DFT results

With rigid-ion Morse (force field), we obtain for ordered Ba₀.₅Sr₀.₅TiO₃ (P4/mmm) (+1.5% [001] uniaxial strain) a volume per atom of 13 A^3/atom. With PBE, we obtain for CsCrP₂Te₇ (C2) (+1% [100] uniaxial strain) a volume per atom of 40 A^3/atom. With PBEsol, we obtain for Al3P2As (P3m1) a volume per atom of 21 A^3/atom. In experiments on SiC (P3m1) at ambient pressure, the volume is 10.35 Å³/atom (diffraction). Calculations on 14H-SiC (P3m1) (at 2.5 GPa) with PBEsol yield a volume per atom of 10 A^3/atom. With PBEsol, we obtain for Mg₄ZnCdO₆ (Pm) ((001) biaxial strain, ε = -0.5%) a volume per atom of 10 A^3/atom. With PBE, we obtain for CdZn3S2Se2 (P3m1) (at 2 GPa) a volume per atom of 22 A^3/atom. In experiments on OsSi (P213), the volume is 13.22 Å³/atom (diffraction). With LDA, we obtain for FeSi-type osmium monosilicide (P2₁3) a volume per atom of 13 A^3/atom. With PBEsol, we obtain for Ge₅C (I-4m2) a volume per atom of 19 A^3/atom. With PBE, we obtain for Ru₃Ni₂ (P-3m1) a volume per atom of 14 A^3/atom. With MACE-MPA-0 (machine-learned potential), we obtain for MnFeCo (I4mm) a volume per atom of 11 A^3/atom. With PET-OMat-S+D3(BJ) (machine-learned potential), we obtain for Bi₂Te₂Se (R-3m) ((0001) biaxial strain, ε = -3%) a volume per atom of 31 A^3/atom. When PbSe (Fm-3m) is measured, the volume is 28.67 Å³/atom (298 K, diffraction). With GFN1-xTB (tight binding), we obtain for B2 lead selenide a volume per atom of 23 A^3/atom. With PET-OMat-S+D3(BJ) (machine-learned potential), we obtain for LuAlO₃ (LuAP) (C2/m) a volume per atom of 11 A^3/atom. With SevenNet-l3i5 (machine-learned potential), we obtain for Ta₂NbN₃ (P-62m) (+1% [0001] uniaxial strain) a volume per atom of 12 A^3/atom. Experiment gives Sr2IrO4 (I41/acd) a volume of 13.89 Å³/atom (diffraction). Calculations on Sr₂IrO₄ (distrontium iridium tetroxide) (I4/mmm) with LDA yield a volume per atom of 13 A^3/atom. With PBEsol, we obtain for LiNi₆In₃Sb₃ (P-6m2) a volume per atom of 16 A^3/atom.